Task: estimate the HSEsol result for Nb2ZrTiN4 (P3m1) (on the lattice of Hf2ZrTiN4).
Answer: theoretical bandgap 0.00 eV

Q: What does LDA give for monoclinic Sr3Ba3P3ICl2 (Cm) ((001) biaxial strain, ε = -2.4%)?
A: The theoretical bandgap is 1.21 eV.

Task: estimate the r2SCAN result for orthorhombic PbCdAg2S2Se2 (Fmm2).
Answer: theoretical bandgap 0.00 eV

Q: What does r2SCAN give for orthorhombic CdSr2O3 (Imm2) ((001) biaxial strain, ε = +0.8%)?
A: The theoretical bandgap is 1.97 eV.

Q: What does HSE06 give for monoclinic TiTaSi4 (C2/m) (lattice parameters set to ZrTiSi4 values)?
A: The theoretical bandgap is 0.00 eV.

Task: estimate the r2SCAN+D3(BJ) result for BeAgVO4 (I-4).
Answer: theoretical bandgap 2.35 eV

Task: estimate the LDA result for monoclinic Ga2InSe2 (Cm) (lattice parameters set to InGa2Te2 values).
Answer: theoretical bandgap 0.00 eV

Q: What does HSE06+D3(BJ) give for triclinic ordered NbOI0.5Br1.5 (P1)?
A: The theoretical bandgap is 1.76 eV.

Task: estimate the GLLB-SC result for AsSI (C2/m) (on the lattice of SbSI).
Answer: theoretical bandgap 2.20 eV

Task: estimate the optB86b-vdW result for tetragonal NbF4 (I4/mmm) (uniaxial strain ε = +2% along [100]).
Answer: theoretical bandgap 0.00 eV

Q: What does r2SCAN give for Ta2NbRu (P4/mmm) (-2.25% biaxial strain in the (100) plane, other dimensions held)?
A: The theoretical bandgap is 0.00 eV.

Task: estimate the PBEsol result for A15 V3Ge (Pm-3n) (uniaxial strain ε = -1% along [001]).
Answer: theoretical bandgap 0.00 eV
As measured, unstrained V3Ge (Pm-3n) has a band gap of 0 eV (a metal, no gap).

Q: What does SCAN give for CaPtSiGe2 (I4mm) (-1.2% biaxial strain in the (110) plane)?
A: The theoretical bandgap is 0.00 eV.

Task: estimate the HSE06 result for trigonal Ga2SbN2As (P3m1).
Answer: theoretical bandgap 0.00 eV

Q: What does DD-RSH-CAM give for monoclinic HfCd2O4 (C2/m)?
A: The theoretical bandgap is 4.27 eV.

Q: What does PBEsol give for rhombohedral Ga7P4As3 (R3m)?
A: The theoretical bandgap is 1.04 eV.